{"compound": "In2O3", "space_group": "C2/m", "system": "+3% uniaxial strain along [100], other dimensions held", "method": "DFT-r2SCAN", "lowest optical phonon at the zone centre (negative if imaginary) [cm⁻¹]": 41.77}
{"compound": "PtAg₂", "space_group": "I4/mmm, tetragonal", "method": "SCAN", "formation energy [eV per atom]": 0.00}
{"compound": "RuCu3", "space_group": "Pm-3m", "method": "DFT-HSE06", "formation energy [eV per atom]": 0.35}
{"compound": "Ga₅Al₂As₄Sb₃", "space_group": "R3m, rhombohedral", "system": "-1.5% (101̄0) biaxial strain", "method": "DFT-PBEsol", "lowest optical phonon at the zone centre (negative if imaginary) [cm⁻¹]": 28.98}
{"compound": "Sc3HfZr2Ni6", "space_group": "C2/m", "system": "+2% biaxial strain in the (001) plane", "method": "DFT-r2SCAN", "density of states within about 0.4 eV of the Fermi level [states/eV per atom]": 0.785, "energy relative to the unstrained cell [meV/atom]": 6.082, "mean in-plane stress, positive in tension [GPa]": 2.881}
{"compound": "Rb2NbSeBr3Cl2", "space_group": "Fmm2", "method": "r2SCAN+D3(BJ)-ATM", "remark": "doubtful: it includes the strain energy of another functional's geometry", "formation energy [eV per atom]": -1.70}
{"compound": "Sn₆SiS₆O₂", "space_group": "Imm2, orthorhombic", "method": "rVV10", "highest zone-centre vibration of the computed cell [cm⁻¹]": 825.8}
{"compound": "MgHgS₂", "space_group": "R3̄m, rhombohedral", "system": "pressurized to 4 GPa", "method": "GW (G0W0 from r2SCAN)", "computed band gap [eV]": 2.67}
{"compound": "rutile GeO₂", "space_group": "P4₂/mnm, tetragonal", "system": "-2% uniaxial deformation along [001]", "method": "G0W0+BSE", "refractive index at 589 nm with excitons": 1.914, "lab value": "unstrained GeO2 (tetragonal, rutile, P42/mnm): refractive index = 2.05"}
{"compound": "Au₂InGaTe₄", "space_group": "P1, triclinic", "method": "optB88-vdW", "computed band gap [eV]": 0.17}
{"compound": "Bf-TiB", "method": "DFT-PBEsol", "volume [Å³ per atom]": 10.4, "lab value": "TiB (Pnma): volume = 10.67 Å³/atom (diffraction)"}
{"compound": "ScAlN₂", "space_group": "P4/nmm, tetragonal", "method": "vdW-DF", "remark": "doubtful: it includes the strain energy of another functional's geometry", "formation energy [eV per atom]": -1.73}
{"compound": "LiSbS₂", "space_group": "Pnma, orthorhombic", "method": "SevenNet-0+D3(BJ) (machine-learned potential)", "lowest optical phonon at the zone centre (negative if imaginary) [cm⁻¹]": 17.24}
{"compound": "LaHgAsO", "space_group": "P4/nmm, tetragonal", "method": "DFT-PBEsol", "remark": "doubtful: the gap is so narrow that the bands may be crossed or inverted", "computed band gap [eV]": 0.13}
{"compound": "La4In4SeS", "space_group": "C2/m", "method": "DFT-PBEsol", "density of states within about 0.2 eV of the Fermi level [states/eV per atom]": 0.311, "shear modulus (Hill average) [GPa]": 38.20, "Young's modulus (Hill average) [GPa]": 95.55, "Poisson's ratio (Hill average)": 0.251, "longitudinal speed of sound in a polycrystal [km/s]": 4.104, "transverse speed of sound in a polycrystal [km/s]": 2.367}
{"compound": "Cu₂B₂Te₃S", "space_group": "C2, monoclinic", "method": "DFT-HSE06", "volume [Å³ per atom]": 19.6}